Within OFR2, PtCo4Pd (P3m1) is found to have a density of states within about 0.2 eV of the Fermi energy of 0.790 states/eV per atom, a degree of spin polarisation around E_F of -58.04 % and a largest atomic spin magnetic moment of 1.871 Bohr magnetons.
Within GGA-PBEsol, YTaO4 (Cmc21, #36) is found to have a ΔE_f of -3.29 eV atom⁻¹. When YTaO4 (M' monoclinic, P2/c) is measured, the formation enthalpy is -2067 kJ/mol (powder, 298 K, oxide melt solution calorimetry with literature oxide enthalpies).
Within GLLB-SC, NaAg2AlF6 (Fm-3m, #225) is found to have an average electron effective mass of 0.56 m_0.
BaSr4Ca (Amm2, #38) was studied in r²SCAN, where its density of states within about 0.2 eV of the Fermi energy equals 1.327 states/eV per atom.
Within SevenNet-l3i5 (machine-learned potential), C4H7I2NTe2 (Cc, #9) is found to have a V/N of 19.8 Å³/atom.
Y2MnZrS6 (R3, #146) (+1.6% biaxial strain in the (10-10) plane, other dimensions held) was studied in HSE, where its largest atomic spin magnetic moment equals 4.533 Bohr magnetons, its total energy per atom referenced to zero strain equals 5.309 meV/atom and its average in-plane stress (tensile positive) equals 2.351 GPa.
C18H12N6NiS4 (P-1, #2) (at 2 GPa) was studied in rVV10 (remark: without LO-TO splitting), where its top zone-centre optical mode equals 3274 cm-1.
Within LDA, Co7Sn (Fm-3m) is found to have a magnetization M of 1.21 μB per atom.
CrB-type TaB (+1% biaxial strain in the (001) plane) was studied in GGA-PBEsol, where its density of states within about 0.2 eV of the Fermi energy equals 0.216 states/eV per atom, its mean Fermi velocity ⟨v_F⟩ equals 6.602 10⁵ m/s, its total energy per atom referenced to zero strain equals 3.895 meV/atom and its average in-plane stress (tensile positive) equals 6.044 GPa.
Within r2SCAN+rVV10, a sheet of Tl2O is found to have an electron affinity of 3.89 eV.
BaAl2NbO6 (I-42m, #121) (at 2 GPa) was studied in revTPSS, where its calculated band-gap energy equals 0.00 eV.
Within GGA-PBEsol, TiRu4Al3 (Cmmm, #65) (remark: doubtful: it relaxed to a cell whose proportions differ from the given one's by over 8%) is found to have a ΔE_f of -0.68 eV atom⁻¹.